r2SCAN+D3(BJ) run on YBiO4 (C2/c), (010) surface, 16.6 Å film finished: E_vac − E_CBM = 6.1 eV
r2SCAN run on TaNbC2 (P-1) finished: density of states N(E) averaged over approximately EF ± 0.4 eV = 0.327 states/eV per atom
vdW-DF2 run on ordered NbW0.8Mo0.2(110) (P4/mmm), t_film = 6.8 Å finished: calculated band-gap energy = 0.0 eV
HSEsol run on RhAsP (P21/c), (010) surface, 11.8 Å film finished: calculated band-gap energy = 0.3 eV
HSE06 run on Pd4V5W3 (I4mm) finished: formation energy from the elements = -0.1 eV per atom
r2SCAN+rVV10 run on Ir3InAl2 (P4/mmm), (110) surface, 10.5 Å film finished: density of states N(E) averaged over approximately EF ± 0.2 eV = 0.426 states/eV per atom
PET-OMat-S (machine-learned potential) run on Al2BAs3 (I-4m2), Zn substituting for B, 1 in 5 finished: energy of substitution = -1.8 eV
r2SCAN run on C4TaTi7 (R3m), neutral Ti vacancy (site 3 of 3), supercell of 24 atoms finished: average nearest-neighbor outward relaxation at the defect site = 0.053 Å, maximum host-atom displacement = 0.082 Å
r2SCAN run on Y2ScZn (P4mm), Zr substituting for Y (next to 1 Sc, 8 Y and 4 Zn), 1 in 16 finished: a-axis lattice constant = 3.452 Å, cell length c = 8.604 Å, average of the 13 shortest interatomic distances from the doping site = 3.346 Å, ΔV_atom/V_atom = -1.351 %
r2SCAN run on Na6AsPS8 (Pm) finished: atomic volume = 26 Å³ per atom
PET-OMat-S+D3(BJ) (machine-learned potential) run on K3BP2 (C2/c), (110) surface, 12.3 Å film finished: surface energy = 0.4 J m-2
PBEsol run on Cu2Ge2Mg2Y(11-20) (R-3m), t_film = 4.2 Å finished: density of states N(E) averaged over approximately EF ± 0.2 eV = 0.524 states/eV per atom
PBEsol run on Ti4Cu2O (Fd-3m), Mn substituting for Cu, 1 in 8 finished: density of states N(E) averaged over approximately EF ± 0.4 eV = 0.905 states/eV per atom, spin polarisation of the electronic states near the Fermi level = -1.99 %, total spin magnetic moment of the cell = 1.445 μB, maximum local spin moment = 0.121 μB
r2SCAN run on AlTa (I41/amd) finished: a-axis lattice constant = 3.931 Å, cell length c = 8.623 Å, density = 10.37 g/cm³, average nearest-neighbor distance = 2.779 Å, shortest interatomic distance = 2.779 Å
HSE06 run on Hf2MoPd (Fm-3m) finished: density of states N(E) averaged over approximately EF ± 0.2 eV = 0.308 states/eV per atom, Fermi-surface average of vF = 5.132 10⁵ m/s
HSE06 run on C4TaTi3 (Cmmm) finished: density of states N(E) averaged over approximately EF ± 0.4 eV = 0.175 states/eV per atom
r2SCAN run on Au5Ag (Amm2), neutral O interstitial, 36-atom cell, Ag-rich finished: E_f = 1.1 eV
r2SCAN run on Ag15AuIn4 (P4/mmm), Ga dopant on an In site (site 2 of 2), 1-in-8 replacement finished: density of states N(E) averaged over approximately EF ± 0.4 eV = 0.294 states/eV per atom
r2SCAN+SOC run on BaCuSi(11-20) (P-6m2), t_film = 6.2 Å finished: surface energy = 0.8 J m-2
PBEsol run on CuMg3Sc4(110) (P4/mmm), t_film = 11.5 Å finished: surface energy = 1.2 J m-2
PBEsol run on AgCuSr (P-6m2) finished: bulk modulus B = 48 GPa
r2SCAN run on Mg2Cd6S3Se5 (Cm), Au substituting for Mg (site 1 of 2), 1 in 4 (remark: doubtful: the moment doesn't fit the electron count, so bands are partly filled on this k-mesh) finished: total spin magnetic moment of the cell = 0.824 μB, maximum local spin moment = 0.203 μB
r2SCAN run on AuMn2N (R-3m) (remark: doubtful: it includes the strain energy of another functional's geometry) finished: formation energy from the elements = -0.2 eV per atom
r2SCAN run on CInNZr3 (P-3m1) finished: density of states N(E) averaged over approximately EF ± 0.4 eV = 0.358 states/eV per atom
PBEsol run on CoCuPt(100) (I4mm), t_film = 6.7 Å finished: average nearest-neighbor distance = 2.423 Å, vertical distance between the film's topmost and bottommost nuclei = 5.904 Å, shortest interatomic distance = 2.243 Å
r2SCANh run on vacancy-ordered double perovskite Cs2I6Te, Br dopant on an I site, 1-in-24 replacement finished: calculated width of the largest electronic gap close to EF = 2.081 eV, calculated HOMO-LUMO energy gap ΔEHL = 2.081 eV [measured: undoped Cs2I6Te (Fm-3m): optical gap = 1.52 eV (optical)]
HSE06 run on Bi2Fe (I4/mcm) (remark: doubtful: it includes the strain energy of another functional's geometry) finished: formation energy from the elements = 0.3 eV per atom
PBEsol run on B2NbNi(001) (Pnma), t_film = 12.2 Å finished: density of states N(E) averaged over approximately EF ± 0.2 eV = 0.531 states/eV per atom
PBEsol run on Ta4W3 (I4/mmm), neutral W vacancy (next to 4 Ta and 4 W), supercell of 35 atoms finished: density of states N(E) averaged over approximately EF ± 0.4 eV = 0.891 states/eV per atom
HSE06 run on HfZrB4 (P6/mmm), Ti substituting for Zr, 1 in 4 finished: density of states N(E) averaged over approximately EF ± 0.4 eV = 0.086 states/eV per atom
r2SCAN run on Al3As2InSb2 (R3m), neutral Sb on the In site, supercell of 32 atoms finished: total spin magnetic moment of the cell = 0.074 μB, maximum local spin moment = 0.021 μB
vdW-DF3-opt2 run on Cs2F6KRh(110) (Fm-3m), t_film = 6.4 Å (remark: doubtful: it includes the strain energy of another functional's geometry) finished: surface energy = 0.4 J m-2